DFT-HSE06 predicts that Zr2S2TeSe [P3m1] has a calculated Eg of 0.00 eV. HSE03 predicts that a two-dimensional crystal of GaInSe2 (uniaxially strained by +3.2% along a shortest lattice vector) has a calculated Eg of 1.80 eV. DFT-PBEsol gives Al5Rh2 [P63/mmc, no. 194] (biaxial ε∥ = +1%, (10-10) plane) a calculated Eg of 0.00 eV. DFT-PBE predicts that Ge3SSe3Sn [Pmm2, no. 25] (under uniaxial strain of +0.75% in the [001] direction) has a calculated Eg of 0.00 eV. WC predicts that ZnSe [I-4m2] (on the lattice of MnSe) has a calculated Eg of 0.79 eV. When unstrained ZnSe (sphalerite, F-43m) is measured, the band gap is 2.58 eV (at Γ). DFT-PBEsol gives Cu2InO4Sc [C2/m, no. 12] (biaxial ε∥ = +1%, (010) plane) a calculated Eg of 1.07 eV. rSCAN gives rutile TaO2 [P42/mnm] (at 6 GPa) a calculated Eg of 0.00 eV. When TaO2 (P42/mnm) is measured, the band gap is 0.3 eV (film, spectroscopic ellipsometry). HSE06@PBE gives Ga4SSeTe2 [P3m1, no. 156] a calculated Eg of 0.61 eV. HSE06@PBE predicts that BiHf2KO6 [Pmm2, no. 25] (under uniaxial strain of -1.5% in the [010] direction) has a calculated Eg of 4.94 eV. DFT-PBE predicts that orthorhombic CaCl2 [Pnnm, no. 58] has a calculated Eg of 5.37 eV. Experimentally, CaCl2 (Pnnm) has a band gap of 10.5 eV (single crystal, XPS and quantum yield). DFT-r2SCAN predicts that AlTi [P4/mmm, no. 123] (constrained to the MnAl lattice) has a calculated Eg of 0.00 eV. As measured, unstrained AlTi (phase not stated) has a band gap of 0 eV (metallic, no gap). DFT-PBE predicts that Fe2N3 [P-3m1, no. 164] has a calculated Eg of 0.00 eV. GW (G0W0@PBE) predicts that cubic perovskite BaO3Zr has a calculated Eg of 4.66 eV. Measurements on it find a band gap of 4.74 eV (cubic perovskite, UV-visible transmittance). PBEsol+SOC predicts that KLaO6Sn2 [P4/mmm, no. 123] has a calculated Eg of 1.50 eV. vdW-DF gives S6Sn2Ti [P-3m1, no. 164] ((0001)-plane biaxial strain: +1.6%, cell clamped out of plane) a calculated Eg of 0.45 eV. DFT (LDA) gives Se6Sn2V [P-3m1, no. 164] (sheared by +3.38% between the [11-20] and [0001] axes) a calculated Eg of 0.00 eV. DFT-PBEsol predicts that CHfNZr [R3m, no. 160] (biaxial ε∥ = -2.4%, (0001) plane) has a calculated Eg of 0.00 eV. DFT-r2SCAN gives Al2As5B2In4Sb3 [Amm2, no. 38] (remark: doubtful: the gap is so narrow that the bands may be crossed or inverted) a calculated Eg of 0.09 eV. PW91 predicts that Lu2Hf2O7 [Fd-3m] (on the lattice of Lu2Ti2O7) has a calculated Eg of 2.06 eV. DFT-PBEsol predicts that CoAg [P-6m2] (-2% biaxial strain in the (11-20) plane) has a calculated Eg of 0.00 eV. HSE06@PBE gives a two-dimensional crystal of S2Zr (isotropic in-plane strain of +1.5%) a calculated Eg of 2.01 eV. LAK predicts that Bi2PbZn [P4/mmm, no. 123] has a calculated Eg of 0.00 eV. GW (G0W0@PBE) predicts that zinc blende SZn [F-43m, no. 216] has a calculated Eg of 3.10 eV. As measured, it has a band gap of 3.6 eV (β, 0 K). PBE0 predicts that CuAu-ordered AsGa2Sb [P-4m2, no. 115] has a calculated Eg of 1.17 eV. Measurements on GaAs0.5Sb0.5 (alloy, F-43m) find a band gap of 0.81 eV. DFT (LDA) gives Cu2O [Pn-3m, no. 224] a calculated Eg of 0.47 eV. As measured, it has a band gap of 2.0 eV (0 K). GW (G0W0@PBE) predicts that BaCl4Sn [R-3m, no. 166] has a calculated Eg of 5.30 eV. SCAN predicts that TiNb3O8 [Immm] (at 8 GPa) has a calculated Eg of 0.00 eV. DFT-r2SCAN gives rhombohedral AlLaO3 [R-3c, no. 167] a calculated Eg of 4.40 eV. In the lab, AlLaO3 (R-3c) shows a band gap of 5.6 eV (single crystal, optical measurement). DFT-PBE gives C2GePb3 [P3m1, no. 156] (biaxial ε∥ = +0.75%, (0001) plane) a calculated Eg of 0.00 eV. AM05 predicts that CHf3N2 [C2/m, no. 12] (C2/m-ordered, unlike-pair fraction 50%) has a calculated Eg of 0.00 eV. DFT-PBE predicts that LiNbO3-type GeO3Zn (biaxial ε∥ = +1%, (0001) plane) has a calculated Eg of 1.58 eV. r²SCAN+D3(BJ) predicts that wurtzite MgTe has a calculated Eg of 3.25 eV. Measurements on it find a band gap of 3.49 eV (β, wurtzite, direct).